DFT results

Compound  Symmetry  Case  Functional  Remark  Result  lab value
(01-13)-oriented HgCd<sub>2</sub>PoTe<sub>2</sub> surface  P3m1  -  r2SCAN+rVV10  -  γ<sub>surf</sub> 0.35 J/m2  -
YSbO4  I41/a  -  r2SCAN  -  net magnetization 0.00 μ_B/atom  -
zinc cyanamide (ZnCN<sub>2</sub>)  I-4m2  -  r2SCAN+rVV10  -  pressure coefficient of the mean refractive index 4.85 10⁻³ per GPa; highest photoelastic stress coefficient 64.8 per TPa; maximum M<sub>2</sub> (longitudinal acoustic mode) 3.15 10⁻¹⁵ s³/kg; Brillouin figure (n⁷p²/ρv)_max 237.5 10⁻⁹ m² s/kg  -
SrBe15O16  P3  -  r2SCAN  -  net magnetization 0.00 μ_B/atom  -
ordered Na<sub>0.5</sub>Li<sub>0.5</sub>Si  C2/c  -  r2SCAN  -  atomic volume 22.1 Å³ per atom  -
cuprous chromite (CuCrO<sub>2</sub>)  R-3m  -  r2SCAN  -  mass density 5.66 g/cm³; formation energy with respect to competing phases -47 meV per atom; cohesive energy (E<sub>coh</sub>) 5.03 eV per atom  -
ordered In<sub>0.5</sub>Al<sub>0.5</sub>S  Cc  -  r2SCAN+rVV10  -  ΔE<sub>f</sub> -0.93 eV per atom  -
LiMgO  P-3m1  -  r2SCAN  -  net magnetization 0.00 μ_B/atom  -
B19 WIr  Pmma  gap: HSE06  an index that was given by hand  with an index that was given by hand  mask-induced best-focus difference between two pitches 5.6 nm; thickness needed to block 193 nm light to OD 3 47 nm; contrast of the reticle's dense line/space pattern 96.2 %; n (film, λ = 193 nm) 2.20; extinction coefficient κ of the film at a wavelength of 193 nm 2.20  -
PbLa<sub>2</sub>Ti<sub>4</sub>O<sub>12</sub>  I4/mmm  -  HSE06  -  calculated energy gap including spin-orbit interaction 3.09 eV; mass density 6.16 g/cm³; formation energy with respect to competing phases 57 meV per atom  -
ordered Zr<sub>0.25</sub>Ti<sub>0.75</sub>O<sub>2</sub>  Pc  -  HSE06  -  calculated min. direct gap 4.20 eV; calculated energy gap including spin-orbit interaction 4.20 eV; mass density 4.48 g/cm³; formation energy with respect to competing phases 36 meV per atom  -
CuBO2  I-4m2  -  r2SCAN+U  -  ΔE<sub>f</sub> -1.75 eV per atom  -
ScHfB<sub>4</sub>  P6/mmm  -  r2SCAN  -  atomic volume 10.0 Å³ per atom  -
Tl8Cd3Zn9Te16  P2  -  HSE06  -  calculated VBM–CBM gap 1.93 eV  -
Ni<sub>5</sub>Ti<sub>3</sub>O<sub>12</sub>  R-3  -  r2SCAN+U  the magnetic order is undecided  maximum local moment m<sub>max</sub> 1.69 Bohr magnetons; saturation magnetic polarisation J<sub>s</sub> 0.24 T; energy of the lowest non-ferromagnetic order relative to the ferromagnetic state -1 meV per magnetic atom  -
Sn<sub>3</sub>Te<sub>2</sub>Se  Pnma  -  HSE06  -  calculated VBM–CBM gap 0.69 eV  -
ScHfInN  P-6m2  -  r2SCAN, Reuss's bound at 300 K  -  Reuss bulk modulus K<sub>R</sub> at 300 K (r2SCAN) 125.1 GPa  -
ZnAlON  P3m1  temperature: 300, grain: 20  Boltzmann equation in the hybrid HSE06  -  average κ<sub>L</sub> at 300 K (HSE06, BTE) 61.68 W/(m K); smallest eigenvalue of κ<sub>lat</sub> (HSE06, phonon BTE, T = 300 K) 49.87 W/(m K); ratio of maximum to minimum directional lattice thermal conductivity at 300 K from the Boltzmann transport equation with HSE06 1.36; average phonon linewidth-to-frequency ratio at 300 K from the Boltzmann transport equation with HSE06 0.53 %; HSE06 BTE fraction of phonon thermal conductivity arising from intermode tunneling at 300 K 0.11 %; average lattice thermal conductivity at 300 K for a grain size of 20 nm (HSE06) 13.2 W/(m K)  -
strontium tetraborate (SrB<sub>4</sub>O<sub>7</sub>)  Pmn2<sub>1</sub>  -  HSE06  -  calculated VBM–CBM gap 9.22 eV  optical gap 10.33 eV (orthorhombic Pmn21, optical absorption edge)
Rb<sub>3</sub>Ba<sub>2</sub>WReSiO<sub>12</sub>  P-1  -  r2SCAN0, of the electrons alone, at long wavelengths  -  refractive index 1.569; birefringence 0.022  -
Lu2Sc6MgIr9  R-3  -  r2SCAN  -  electron-phonon resistivity at 300 K 3.0 μΩ-cm  -
CuGe<sub>2</sub>O<sub>5</sub>  Pnma  temperature: 300  r2SCAN  -  four-phonon scattering fraction for heat-carrying modes at 300 K from the Boltzmann transport equation with r2SCAN 22.4 %; mean free path above which phonons carry half of the heat at 300 K (Boltzmann transport, r²SCAN) 16.5 nm  -
Rb2NaCaBiSe  P4/nmm  -  r2SCAN+rVV10  -  bulk elastic modulus 20 GPa  -
Ni3GaTe2  P63/mmc  (10-14) surface, no spin  r2SCAN+rVV10  -  γ<sub>surf</sub> 0.60 J/m2  -